Simulation summary

LaMgSnH (space group P-6m2, #187) | PBE | calculated Eg^dir 0.14 eV
CaBiF7 (space group P21, #4) | r2SCAN | E_f -2.74 eV per atom
Mo5Te7Se3 (space group R3m, #160) | HSE06 | calculated Eg^dir 0.23 eV
Hg2ReO4(OH) (space group P-1, #2) | r2SCAN | ρ 7.14 g/cc | signed distance to the hull of all other phases (positive above) 2 meV per atom | cohesive energy per atom 3.97 eV per atom
Tl3CoCl6 (space group P21/c, #14) | r2SCAN+U | maximum local magnetic moment 2.59 Bohr magnetons | saturation magnetic polarisation Js 0.09 T | unsigned degree of spin polarisation at EF 61 % | magnetic energy difference ΔE = E_other − EFM (lowest-energy other order) 25 meV per magnetic atom
LuCl3 (lutetium chloride) (space group R-3, #148) | r2SCAN+D4 | V/N 29.0 Å³ per atom
MgO2H2(O2) (space group P21/c), no spin | r2SCAN | ρ 2.74 g/cc | cohesive energy per atom 3.59 eV per atom
LiPdGaF6 (space group P-31c) | PBE | magnetic moment 0.00 Bohr magnetons per atom
BaCuSi2O6 (Han purple) (space group P4/mmm, #123) | r2SCAN | ρ 4.13 g/cc | signed distance to the hull of all other phases (positive above) 23 meV per atom | cohesive energy per atom 5.90 eV per atom
Ti3Co5Ga2Al (space group P3m1, #156) | PBE | V/N 13.1 Å³ per atom
ScNi3B2 (space group P6/mmm, #191) | r2SCAN | ρ 6.52 g/cc | signed distance to the hull of all other phases (positive above) 52 meV per atom | cohesive energy per atom 5.57 eV per atom | density of states at the Fermi energy 0.60 per eV per atom
alpha-GaO(OH) (space group Pnma) | r2SCAN | calculated band gap 4.32 eV [experimental value: GaO(OH) (Pnma): band gap = 5.27 eV (film)]
Mg2RhGa (space group F-43m) | r2SCAN | V/N 15.7 Å³ per atom
Ni2CuBe3 (space group P6/mmm) | r2SCAN | ρ 5.85 g/cc | cohesive energy per atom 4.22 eV per atom | density of states at the Fermi energy 0.405 per eV per atom
RbCuSe (space group Cmcm, #63) | HSE06 | calculated Eg^dir 3.04 eV
Pr2SiB5 (space group Cmmm) | PBE | shear modulus of elasticity 117 GPa | E 274 GPa